rutile stannic oxide in #136 | DFT (PBE) | cell volume per atom 12.5 Å³ per atom; vs experiment: volume = 11.92 Å³/atom (diffraction)